formula  symmetry  system  method  remark  result  expt.
K4 O6 Sb1 V1  P3, No. 143  -  MACE-MPA-0 (machine-learned potential)  -  volume 17.5 Å³/atom  -
SnIn2GeO6  R3  -  HSE06@PBE  -  calculated band gap 2.25 eV  -
Hf1 N4 Nb1 Ti2  P2/m, No. 10  -  PBE  -  shortest distance from Hf to its first shell of neighbours 2.215 Å; longest distance from Hf to its first shell of neighbours 2.218 Å  -
Mo1 Se1 Te1  -  free-standing 2D crystal, +4.5% biaxial strain in its plane  PBE  -  work function 4.82 eV  -
Hg1 Mg5 S1 Se3 Te2  Cm, No. 8  -2.4% biaxial strain in the (100) plane  PBEsol  -  longest distance from S to its first shell of neighbours 2.495 Å; strain normal to the (100) plane 2.851 %  -
C1 N2 Ta6  P-31m, No. 162  P-31m order with 33% unlike pairs  AM05  doubtful: it includes the strain energy of another functional's geometry  energy relative to the P312 order 6.989 meV/atom  -
Al2 O5 Si1  Pnnm, No. 58  +3% uniaxial strain along [001]  PBEsol  -  hole mass (harmonic mean over directions) 3.073 m_e; energy relative to the unstrained cell 7.742 meV/atom; uniaxial stress, positive in tension 7.774 GPa  -
Co1 Fe2 Pd1  P4/mmm, No. 123  -0.5% biaxial strain in the (001) plane  PBEsol  -  net moment 1.90 μB/atom  -
Cu3Ti-type Cu<sub>3</sub>Sn  -  +2.4% biaxial strain in the (001) plane  SevenNet-l3i5 (machine-learned potential)  -  energy relative to the unstrained cell 4.458 meV/atom; mean in-plane stress, positive in tension 2.002 GPa  -
C1 Hf1 N2 W2  P3m1, No. 156  -  r²SCAN  -  volume 10.8 Å³/atom  -
tungsten disulfide (WS<sub>2</sub>)  P6<sub>3</sub>/mmc, No. 194  +1.6% biaxial strain in the (0001) plane  PBE+D3(BJ)  -  volume 17.9 Å³/atom  unstrained WS2 (P63/mmc): volume 17.68 Å³/atom (diffraction)
Hf1 Te6 V1 Zr1  P3m1, No. 156  +4.5% uniaxial strain along [1-100]  PBE+D3(BJ)  -  volume 27.3 Å³/atom  -